DFT results

With DFT-PBEsol, we obtain for Mo3 W2 [C2/m] a lattice parameter a of 12.96 Å, a b lattice parameter of 4.442 Å, a unit cell dimension c of 2.718 Å, a crystal density of 14.05 g/cc, a mean distance to the closest neighbouring atom of 2.718 Å and a lattice angle β of the conventional cell of 98.00 deg.

Calculations on the (11-20) facet of Al1 As1 Ga1 N1 [P3m1] (d<sub>slab</sub> = 7.1 Å) with DFT-PBEsol yield a mean distance to the closest neighbouring atom of 2.002 Å, a vertical distance between the film's topmost and bottommost nuclei of 6.643 Å and a shortest interatomic contact of 1.811 Å.

Calculations on S2 Sn1 [Fdd2] with DFT-PBEsol yield an electron effective mass of 0.29 m_0.

With DFT-r2SCAN, we obtain for the (010) facet of monoclinic CaC<sub>2</sub>-II (d<sub>slab</sub> = 4.1 Å) an E<sub>vac</sub> − E<sub>VBM</sub> of 6.15 eV.

With DFT (LDA), we obtain for Al3 As6 Ga1 In2 [C2/m] a shortest interatomic contact of 2.560 Å.

With PET-OMat-S (machine-learned potential), we obtain for Ta3N5 [Cmcm] a V/N of 13.0 A^3/atom. Measurements on Ta3N5 (Cmcm) find a volume of 12.82 Å³/atom (diffraction).

With DFT-PBEsol, we obtain for a (111) film of NiSi2 (about 9 Å thick, with Cu for the outermost Si) a work function φ of 4.33 eV.

Calculations on Cd5 S4 Te1 [I-4m2] with DFT-PBEsol yield a calculated bandgap of 0.44 eV. When CdS0.8Te0.2 (alloy, wurtzite, P63mc) is measured, the optical gap is 2.0 eV (film, direct allowed transition, optical transmission).

With DFT (LDA), we obtain for P substituting for O (next to 3 Sn) in Zn2Sn3O8 [P63mc] (1 in 16) a total magnetization of the cell of 0.934 Bohr magnetons and a maximum spin magnetic moment on a single atom of 0.465 Bohr magnetons.

Calculations on Hg1 K1 O2 Rb1 [Cmcm] with PBE+D3(BJ) yield a calculated bandgap of 2.26 eV.

With DFT-PBE, we obtain for a hafnium-for-niobium substitution in C2 Nb1 Ta1 [P-6m2] (25% Hf-doped) a lattice parameter a of 3.076 Å, a unit cell dimension c of 5.756 Å, a doped-site bond distance d<sub>avg</sub>, averaged over the 6 nearest neighbours of 2.338 Å and a relative change in mean atomic volume of 1.686 %.

Calculations on an iodine-for-tellurium substitution in Mo1 Pt1 Se3 Te1 [P3m1] (1 out of 4) with DFT (LDA) (remark: doubtful: it includes the strain energy of another functional's geometry) yield a ΔE<sub>sub</sub> of 0.07 eV.

With DFT-PBEsol, we obtain for Nb1 O8 Ta1 Ti1 V1 [Cm] a heat of formation of -2.89 eV/atom.

With DFT-PBEsol, we obtain for the (100) surface of TaWMo [Fmm2] (6.4 Å film) a surface energy per unit area of 3.89 J m-2.

Calculations on Al3 As1 In1 P1 Sb2 [Cm] with SevenNet-l3i5 (machine-learned potential) yield a bulk modulus B<sub>0</sub> of 57 GPa.

Calculations on the (100) facet of Ge1 Ni2 Si1 [P2<sub>1</sub>] (d<sub>slab</sub> = 13.8 Å) with DFT-PBEsol yield a work function φ of 4.64 eV.

With DFT-PBEsol, we obtain for N substituting for O (3-fold site) in NaLiNb2O6 [R3] (16.7% N) a total magnetization of the cell of 1 Bohr magnetons and a maximum spin magnetic moment on a single atom of 0.502 Bohr magnetons.

Calculations on the (001) facet of rocksalt ScN [Fm-3m] (d<sub>slab</sub> = 11.2 Å) with DFT-PBEsol yield a work function φ of 3.58 eV.

Calculations on In3 N13 Sc6 Si2 Y6 [P1] (far configuration) with DFT (LDA) yield a maximum spin magnetic moment on a single atom of 0.000 Bohr magnetons.

Calculations on ThScAs2 [P4/mmm] with rev-vdW-DF2 (remark: doubtful) yield a density of states within about 0.4 eV of the Fermi energy of 0.491 states/eV per atom.

With DFT-PBE, we obtain for the (100) surface of HfPtSi2 [Pmn21] (8.2 Å film) a surface energy per unit area of 1.09 J m-2.

Calculations on a neutral missing sulfur atom in a sheet of Mo1 S2 (biaxial strain ε<sub>∥</sub> = +1.2%, cell size 36 atoms) with DFT-PBEsol yield an E<sub>vac</sub> − E<sub>VBM</sub> of 5.84 eV.

With DFT-PBE, we obtain for the (110) surface of cubic BaCl2 [Fm-3m] (7.7 Å film) an E<sub>vac</sub> − E<sub>VBM</sub> of 5.95 eV.

With DFT-PBE, we obtain for a thin (0001)-oriented layer of Cr1 Sn2 (roughly 7 Å in thickness, outermost Cr sites occupied by W) a net magnetization of 0.51 μ_B/atom.

With r²SCAN+rVV10, we obtain for a neutral Cu interstitial in SnPbGe2Se4 [Pm] (32-atom cell, from the pure elements) (remark: doubtful: it includes the strain energy of another functional's geometry) a defect formation enthalpy ΔH<sub>f</sub> of 0.77 eV.

With DFT-r2SCAN, we obtain for Ge3 Si5 [Pm] a lattice parameter a of 6.752 Å, a b lattice parameter of 3.907 Å and a unit cell dimension c of 6.755 Å.

With DFT (LDA), we obtain for the (010) facet of Si5 Sn1 [Imm2] (17.8-Å-thick slab passivated with hydrogen) a calculated bandgap of 0.45 eV.

With PBE+D3(BJ), we obtain for an antimony-for-sulfur substitution (next to 4 Zn) in Mg1 S1 Se1 Zn1 [P3m1] (1 out of 12) (remark: doubtful: it includes the strain energy of another functional's geometry) a ΔE<sub>sub</sub> of 3.25 eV.

Calculations on a neutral missing sulfur atom (site 2 of 2) in a sheet of S2 Se1 Te1 Zr2 (36-atom supercell, referenced to the pure elements) with BLYP (remark: doubtful: it includes the strain energy of another functional's geometry) yield a defect formation enthalpy ΔH<sub>f</sub> of 3.29 eV.

With GW (G0W0@PBE), we obtain for Nb1 O4 Sc1 [Cmmm] a calculated bandgap of 3.51 eV. In the lab, Nb1 O4 Sc1 (monoclinic wolframite-type, P2/c) shows a band gap of 4.8 eV (powder, UV-vis diffuse reflectance).

Calculations on Cd1 O2 Zn1 [Cmmm] with DFT-PBEsol yield a bulk modulus B<sub>0</sub> of 113 GPa.

With PBE0@PBE, we obtain for the (010) surface of Al2PAs [Cm] (11.9 Å film) a calculated E<sub>g</sub>^dir of 2.877 eV.